Computed values

formula; symmetry; system; method; remark; electron band mass [mₑ]; measured
Ga3Al2P4As; R3m; +1% biaxial strain in the (0001) plane; MS1; -; 0.38; -
Li2HgSiSSe3; Cm; -; r2SCAN+D3(BJ); -; 0.21; -
alpha-Ga2O3; R-3c; (10-10) in-plane biaxial strain of -1.2%; DFT-PBEsol; -; 0.23; Ga2O3 (alpha (corundum, rhombohedral), R-3c): electron mass 0.316 m_e (film, along c, infrared ellipsometry)
YNiSb; F-43m; +0.8% biaxial strain in the (001) plane; DFT (r2SCAN); doubtful; 0.78; -
C12H8N2Se4; P-1; -; HSE06+D3(BJ); -; 0.52; -
Ga2AlB2P5; R3m; -; DFT-PBEsol; -; 0.46; -
BaSiS3; C2/m; -; GLLB-SC; -; 0.77; -
In3Ga2AlP6; Pm; at 1.5 GPa; GLLB-SC; -; 0.16; -
BaSrYVO6; I-4; -; hybrid DFT (HSE06); doubtful; 1.01; -
ordered Hf0.5Zr0.5SnO4; P422; -; WC; -; 0.45; -
Ca3LaNP2; Immm; -; r2SCAN+rVV10; -; 0.35; -
SrPb2Br6; R-3m; -; DFT (r2SCAN); -; 0.48; -
tetragonal CsPbBr3; -; uniaxial [001] strain of -1%; r2SCAN+D3(BJ); -; 0.24; -
K2GaH5; P4/mmm; -; DFT (r2SCAN); -; 0.41; -
C8H6Br4; P-1; -; EV93; -; 3.34; -
ordered ZrSnS3.5Se0.5; P3m1; -; rVV10; -; 0.57; -